Calculated properties

| Compound | Space group | System | Functional | Remark | Formation energy [eV/atom] | experiment |
|---|---|---|---|---|---|---|
| Al3 Ir2 Rh1 Zr3 | No. 189 | - | DFT-PBEsol | - | -0.91 | - |
| LuGa3 | I4/mmm | - | r2SCAN+SOC | doubtful: it includes the strain energy of another functional's geometry | -0.46 | LuGa3 (Pm-3m): formation enthalpy -209 kJ/mol (high-temperature direct synthesis calorimetry) |
| Bi1 Ge1 Li1 Se3 | No. 156 | - | rev-vdW-DF2 | - | -0.59 | - |
| Cd2 Mg3 Se6 Zn1 | No. 156 | - | DFT-PBEsol | - | -0.89 | - |
| Li1 O3 Ru1 | No. 161 | - | MACE-MPA-0 (machine-learned potential) | - | -1.41 | - |
| Ga3Al5N8 | P1 | P1 order with 50% unlike pairs | SevenNet-0+D3(BJ) (machine-learned potential) | - | -1.21 | - |
| Cd5 Hg2 Se2 Te5 | No. 160 | - | DFT-PBEsol | - | -0.34 | - |
| Co1 Mn1 Sb3 | No. 65 | - | PET-OMat-S (machine-learned potential) | doubtful: it includes the strain energy of another functional's geometry | -0.02 | - |
| Ag1 Mg1 Y2 | No. 123 | - | DFT-r2SCAN | - | -0.23 | - |
| Ge1 Pt2 Si1 Sr1 | No. 107 | - | DFT (LDA) | doubtful: it includes the strain energy of another functional's geometry | -0.85 | - |
| Eu3 Mg4 Sr1 | No. 123 | - | DFT-PBEsol | - | -0.09 | - |
| C3 Mo1 Si1 Zr1 | No. 156 | - | mBEEF | doubtful: it includes the strain energy of another functional's geometry | 0.09 | - |
| Bi1 Cl1 Mg4 Se2 | No. 139 | - | SCAN+rVV10 | - | -1.08 | - |
| K2 Na1 O9 Ta3 | No. 164 | - | DFT-r2SCAN | - | -2.94 | - |
| Ge1 La4 Se2 Te1 | No. 139 | - | OFR2 | doubtful: it includes the strain energy of another functional's geometry | -1.80 | - |
| Al4 Fe1 La1 | No. 51 | - | DFT-r2SCAN | - | -0.38 | - |